crystal & space group & system & lab value & functional & remark & result \\
\hline
M-type YTaO₄ & - & - & band gap 5.0 eV (transmittance) & DFT (r2SCAN) & - & computed direct band gap 4.817 eV \\
In₂AlN₃ & No. 164 & at a pressure of 6 GPa & - & WC & - & computed direct band gap 1.351 eV \\
In₂GaAl₃P₆ & No. 21 & - & - & GW (G0W0@r²SCAN) & - & computed direct band gap 2.453 eV \\
2H-WSe₂ & No. 194 & - & smallest direct gap 1.62 eV (300 K, piezoreflectance) & GW (G0W0@PBEsol) & - & computed direct band gap 1.930 eV \\
K₃AgCl₄ & No. 65 & fixed K₃NaCl₄ cell & - & GW (G0W0@HSE06) & - & computed direct band gap 6.088 eV \\
Sn₂PbGeSe₂Te₂ & No. 6 & ε_biax = +1.6% in the (001) plane, all other strains zero & - & HISS & - & computed direct band gap 0.861 eV \\
KLiSe & No. 187 & - & - & QSGW & - & computed direct band gap 4.610 eV \\
In₇PAs₆ & No. 160 & at a pressure of 6 GPa & - & hybrid DFT (HSE06) & - & computed direct band gap 0.985 eV \\
ZrPd2O6 & P-31m & -0.5% uniaxial strain along [1-100] & - & DFT-PBEsol & - & computed direct band gap 1.198 eV \\
K₂LiP & No. 160 & - & - & DFT (r2SCAN) & doubtful: two programs disagree under PBEsol & computed direct band gap 0.935 eV \\
Mg₂SnO₄ & No. 36 & at a pressure of 5 GPa & - & hybrid DFT (HSE06) & - & computed direct band gap 4.751 eV \\
CsK₂Cu₃As₂ & No. 166 & - & - & r²SCAN+SOC & - & computed direct band gap 1.279 eV \\
LiTiRhGe & No. 216 & - & - & revPBE0 & - & computed direct band gap 2.973 eV \\
TaRuSb & No. 216 & - & - & HSE03 & - & computed direct band gap 2.432 eV \\
Al2PAs & P-4m2 & -3% biaxial strain in the (110) plane & - & DFT-PBEsol & - & computed direct band gap 1.063 eV \\
Mg₃S₂Se & No. 71 & - & - & PBE0-1/3 & - & computed direct band gap 4.524 eV \\
pyrite-type PtN₂ & - & ε_biax = +2.4% in the (001) plane, all other strains zero & - & DFT (r2SCAN) & - & computed direct band gap 1.305 eV \\
RhAlCl₆ & No. 5 & - & - & DD-RSH-CAM & - & computed direct band gap 5.536 eV \\
KInCl2 & R-3m & - & - & DD-RSH-CAM & - & computed direct band gap 3.420 eV \\
Ag₃AlGa₂O₆ & No. 12 & - & - & DD-r²SCANH & - & computed direct band gap 2.976 eV \\
TaMnCoAl & No. 216 & at a pressure of 4.5 GPa & - & evGW0@r²SCAN & - & computed direct band gap 0.398 eV \\
Mg₃ZnO₄ & No. 47 & - & - & DD-RSH-CAM & - & computed direct band gap 7.149 eV \\
CdAlAsS & R3m & on the lattice of CdAlSbS & - & DFT (LDA) & - & computed direct band gap 0.689 eV \\
Sc3Al2N5 & R-3m & +3% biaxial strain in the (0001) plane, other dimensions held & - & evGW0@r²SCAN & - & computed direct band gap 3.110 eV \\
Sr2AlNbO6 & Fm-3m & - & - & HSEsol & - & computed direct band gap 4.535 eV \\
Sn₃P₄ & No. 215 & fixed Ge₃P₄ cell & - & hybrid DFT (HSE06) & - & computed direct band gap 0.996 eV \\
K₂CdBr₂Cl₂ & No. 12 & -0.75% (001) biaxial strain & - & DD-r²SCANH & - & computed direct band gap 6.608 eV \\
Cd₃SnTe₄ & No. 121 & - & - & hybrid DFT (HSE06) & - & computed direct band gap 2.026 eV; hole eff. mass (directional harmonic avg.) 0.607 m₀ \\
BeHg₄Te₅ & No. 82 & - & - & hybrid DFT (HSE06) & - & computed direct band gap 0.648 eV \\
Sc₆AlN₇ & No. 148 & - & - & optB86b-vdW & - & computed direct band gap 1.219 eV \\
BaSrS2O6 & R-3 & - & - & DFT-PBEsol & doubtful: two programs disagree under PBEsol & computed direct band gap 4.663 eV \\
In₂AlP₂As & No. 156 & - & - & hybrid DFT (HSE06) & - & computed direct band gap 1.800 eV \\